Compound	Space group	System	expt.	Theory	Remark	Result
orthorhombic Ge2N2O	Cmc21	(010) facet, slab thickness = 8.8 Å	-	PBE+D3(BJ)	doubtful: it includes the strain energy of another functional's geometry	surface energy 1.6 J m⁻²
InScAlN3	Cm	-	-	DFT-PBE	-	atomic volume 14 Å^3/atom
cubic MnFePdSi	F-43m	(110) facet, slab thickness = 8.2 Å	-	MACE-MPA-0 (machine-learned potential)	-	surface energy 1.5 J m⁻²
CsCl-type MgDy	-	-	volume 27.13 Å³/atom (diffraction)	PET-OMat-S (machine-learned potential)	-	atomic volume 27 Å^3/atom
orthorhombic Ti2PtNiSi2	Pmn21	(100) facet, slab thickness = 7.4 Å	-	r2SCAN+rVV10	doubtful: it includes the strain energy of another functional's geometry	surface energy 2.8 J m⁻²
monoclinic In3GaSe4	Pm	-	-	DFT (LDA)	doubtful: it includes the strain energy of another functional's geometry	formation energy -0.5 eV per atom
rhombohedral Ga2CO	R3m	(11-20) facet, slab thickness = 9.9 Å	-	DFT-r2SCAN	doubtful: the cells may differ in a second way, such as a distortion that only some of them made, so their differences needn't come from the stated change	electron affinity 4.4 eV
orthorhombic BaSrZrTiO6	Pmmm	-	-	DFT-PBEsol	-	B0 171 GPa
monoclinic Ge2SiC	Cm	Ga dopant on a Ge site (GaGe) (next to 3 C and 1 Ge), 12.5% Ga-doped	-	DFT-PBEsol	-	electronic density of states near the Fermi level (within about 0.4 eV) 0.150 states/eV per atom
cubic Co3NiSi8	Pm-3m	Fe dopant on a Co site (FeCo), 1/6 substitution	-	DFT-PBEsol	-	lattice parameter along the a axis 5.326 Å; mean distance between the dopant and its 8 nearest neighbours 2.293 Å; per-atom volume change ΔV/V0 0.204 %
2H-tantalum(IV) sulfide	-	2D sheet, 1-layer	-	WC	-	electronic density of states near the Fermi level (within about 0.2 eV) 0.747 states/eV per atom
ScGa2AlN4	P-42m	Ge substituting for Al, 1 in 4	-	DFT-PBEsol	-	lattice parameter along the a axis 4.604 Å; length of lattice vector c 4.515 Å; mean distance between the dopant and its 4 nearest neighbours 1.901 Å; per-atom volume change ΔV/V0 1.069 %